Calculated properties

* Te2SO4F6 in P212121, #19: DFT (r2SCAN) shear modulus 6.9 GPa, Young's modulus 17.7 GPa, Poisson ratio 0.29, density 3.89 g/cm³, hydrostatic bulk modulus 13.2 GPa, universal anisotropy index 0.37
* Cs2HgI2F2 in I4/mmm, #139: r²SCAN+rVV10 shear modulus 7.2 GPa, Young's modulus 19.3 GPa, Poisson ratio 0.34, density 5.71 g/cm³, hydrostatic bulk modulus 19.9 GPa, universal anisotropy index 8.8
* Y3InS6 in Pnnm, #58: DFT (r2SCAN) shear modulus 41.0 GPa, Young's modulus 106 GPa, Poisson ratio 0.29, density 4.45 g/cm³, hydrostatic bulk modulus 84.9 GPa, universal anisotropy index 0.13
* Ba6BiSb2P in P21/c: r²SCAN+rVV10 shear modulus 9.0 GPa, Young's modulus 24.1 GPa, Poisson ratio 0.34, density 4.79 g/cm³, hydrostatic bulk modulus 24.0 GPa, universal anisotropy index 1.1
* ordered La2Ga0.5Al0.5 in C2/m, #12: DFT (r2SCAN) shear modulus 22.4 GPa, Young's modulus 55.6 GPa, Poisson ratio 0.24, density 6.09 g/cm³, hydrostatic bulk modulus 33.4 GPa, universal anisotropy index 0.72
* K3VO2S2 in P21/c, #14: DFT (r2SCAN) shear modulus 11.9 GPa, Young's modulus 30.2 GPa, Poisson ratio 0.27, density 2.31 g/cm³, hydrostatic bulk modulus 21.7 GPa, universal anisotropy index 0.50
* LaMn4Al8 in I4/mmm, #139: DFT (r2SCAN) shear modulus 73.4 GPa, Young's modulus 172 GPa, Poisson ratio 0.17, density 4.53 g/cm³, hydrostatic bulk modulus 88.1 GPa, universal anisotropy index 0.19
* Ta4AlC3 in P63/mmc: DFT (r2SCAN) shear modulus 158 GPa, Young's modulus 392 GPa, Poisson ratio 0.24, density 12.8 g/cm³, hydrostatic bulk modulus 251 GPa, universal anisotropy index 0.04; vs expt.: shear modulus = 132 GPa, Young's modulus = 324 GPa, Poisson's ratio = 0.23 (β), density = 13.2 g/cm³ (β (413 MAX phase), theoretical density from lattice parameters), bulk modulus = 261 GPa (powder, anvil cell compression)
* Ti3V2Mn3 in Immm, #71: DFT (r2SCAN) shear modulus 71.0 GPa, Young's modulus 173 GPa, Poisson ratio 0.22, density 6.25 g/cm³, hydrostatic bulk modulus 101 GPa, universal anisotropy index 0.36
* Ca2LaMg3 in P4/mmm, #123: DFT (r2SCAN) shear modulus 16.3 GPa, Young's modulus 41.1 GPa, Poisson ratio 0.26, density 2.56 g/cm³, hydrostatic bulk modulus 28.6 GPa, universal anisotropy index 2.5
* BaLa2Mn2O7 in I4/mmm: r²SCAN+U shear modulus 75.8 GPa, Young's modulus 195 GPa, Poisson ratio 0.29, density 6.57 g/cm³, hydrostatic bulk modulus 154 GPa, universal anisotropy index 0.17
* K2NaInP2 in Ibam, #72: r²SCAN+rVV10 shear modulus 16.3 GPa, Young's modulus 40.9 GPa, Poisson ratio 0.26, density 2.86 g/cm³, hydrostatic bulk modulus 28.1 GPa, universal anisotropy index 0.46; vs expt.: K2NaInP2 (phase not stated): density = 2.813 g/cm³ (orthorhombic, X-ray density)
* Ni8P in I4/mmm, #139: DFT (r2SCAN) shear modulus 85.8 GPa, Young's modulus 228 GPa, Poisson ratio 0.33, density 8.87 g/cm³, hydrostatic bulk modulus 219 GPa, universal anisotropy index 1.2
* Mg4CuGa in I422, #97: DFT (r2SCAN) shear modulus 20.5 GPa, Young's modulus 55.0 GPa, Poisson ratio 0.34, density 3.38 g/cm³, hydrostatic bulk modulus 56.8 GPa, universal anisotropy index 2.6
* GaRuF6 in R-3, #148: DFT (r2SCAN) shear modulus 38.6 GPa, Young's modulus 91.1 GPa, Poisson ratio 0.18, density 4.97 g/cm³, hydrostatic bulk modulus 43.6 GPa, universal anisotropy index 3.7
* Y2Pt2Au in P4/mbm: DFT (r2SCAN) shear modulus 33.3 GPa, Young's modulus 91.1 GPa, Poisson ratio 0.37, density 12 g/cm³, hydrostatic bulk modulus 114 GPa, universal anisotropy index 0.97